First-principles data

* SSeU (Pnma, No. 62), +1% axial strain in the [100] direction: MVS (remark: doubtful: the gap is so narrow that the bands may be crossed or inverted) calculated band gap 0.1 eV
* Bi2InGaC2O2 (P3m1), on the lattice of Y2InGaC2O2: SevenNet-0+D3(BJ) (machine-learned potential) bulk modulus 197 GPa
* AsSeU (P4/nmm, No. 129): HSE06 net moment 0.9 μB/atom; vs measured: saturation moment per atom = 0.43 μB (4.2 K, spontaneous moment from easy-axis magnetisation)
* Ba2AgSbO6 (I4/m), -2.4% uniaxial strain along [001]: AM05 calculated band gap 0.8 eV
* Ba2Cu4Sn3Bi intermetallic (P-4m2, No. 115), (100)-plane biaxial strain: -1%: PBEsol (remark: doubtful) density of states within about 0.2 eV of the Fermi level 0.538 states/eV per atom
* Co4Cu intermetallic (R-3m, No. 166): MACE-MPA-0 (machine-learned potential) shear modulus (Hill average) 88.77 GPa, Young's modulus (Hill average) 230.0 GPa, elastic constant C11 337.2 GPa, elastic constant C12 131.2 GPa, elastic constant C13 96.75 GPa, elastic constant C33 360.8 GPa
* magnesium scandium manganese sulfide Mg2Sc3MnS8 (R-3m, No. 166), external pressure of 3 GPa: HSE12 calculated band gap 0.0 eV
* Ir3CuAl3 (R3m): MACE-MPA-0 (machine-learned potential) volume 14 Å³/atom
* ordered Sc3Sn0.5Ge0.5S2 (C2/m, No. 12), -1% axial strain in the [010] direction: HSE06 calculated band gap 0.0 eV
* C3Ge4Si5 (P3m1, No. 156), (0001)-plane biaxial strain: +0.8%: LDA density of states within about 0.4 eV of the Fermi level 0.123 states/eV per atom
* elpasolite Cl6Cs2NaYb, (001)-plane biaxial strain: +2.4%: HSE06 (remark: doubtful: two programs disagree under PBEsol; 4f levels left out) calculated band gap 6.6 eV; vs measured: Cl6Cs2NaYb (Fm-3m): optical gap = 4.12 eV (nanostructure, UV-vis absorption)
* Co5PtAl6 intermetallic (Cmmm, No. 65): LDA (remark: doubtful: it includes the strain energy of another functional's geometry) energy of formation -0.7 eV/atom
* gold silver arsenide Au2Ag6As (Immm, No. 71): PET-OMAD-S (machine-learned potential) bulk modulus 116 GPa
* gold cobalt sulfide AuCoS2 (P2/c, No. 13): r²SCAN shear modulus (Hill average) 50.48 GPa, Young's modulus (Hill average) 132.3 GPa, Poisson's ratio (Hill average) 0.311, longitudinal speed of sound in a polycrystal 4.791 km/s, transverse speed of sound in a polycrystal 2.511 km/s
* Cd6S2SnTe8Zn3 (P1, No. 1): HSE06 density 5.414 g/cm³, mean distance to the nearest neighbour 2.638 Å, lattice constant a 7.670 Å, lattice constant b 7.724 Å, lattice constant c 11.97 Å, mean distance from the Sn site to its first shell of neighbours 2.947 Å
* Ba2GePbS8Sr2 (Pm, No. 6): ωB97X calculated smallest direct gap 7.132 eV
* Ag5Cu3 intermetallic (I4mm, No. 107), -2% axial strain in the [100] direction: MS0 density of states within about 0.2 eV of the Fermi level 0.253 states/eV per atom
* Br4Cl2CsLiTe (C2, No. 5), external pressure of 2 GPa: HSE06 (remark: doubtful: two programs disagree under PBEsol) lattice constant b 11.93 Å
* LiNbO3-type GeO3Zn: MACE-MPA-0 (machine-learned potential) energy of formation -1.6 eV/atom
* barium indium oxide BaIn2O4 (P2_1/m, No. 11), under biaxial strain of +1.6% in the (100) plane, other dimensions fixed: HSE06 calculated band gap 3.5 eV; vs measured: unstrained BaIn2O4 (monoclinic, P21/c): band gap = 2.8 eV (powder, diffuse reflectance)
* lithium calcium ruthenium oxide LiCa2RuO6 (I4/m, No. 87), -0.8% axial strain in the [110] direction: HSE06 (remark: doubtful: the cells may differ in a second way, such as a distortion that only some of them made, so their differences needn't come from the stated change) calculated band gap 0.6 eV
* CdGa4Sb4Se (R3m, No. 160), (0001)-plane biaxial strain: +0.8%: PBEsol volume 29 Å³/atom
* Cd6SSeTe4 (Cm, No. 8): vdW-DF2 bulk modulus 20 GPa
* magnesium indium tin antimonide MgInSnSb (P4mm, No. 99), +0.75% axial strain in the [001] direction: r²SCAN lattice constant a 3.354 Å, lattice constant c 9.180 Å, density 6.105 g/cm³, mean distance to the nearest neighbour 3.173 Å, shortest distance from Mg to its first shell of neighbours 3.088 Å, longest distance from Mg to its first shell of neighbours 3.354 Å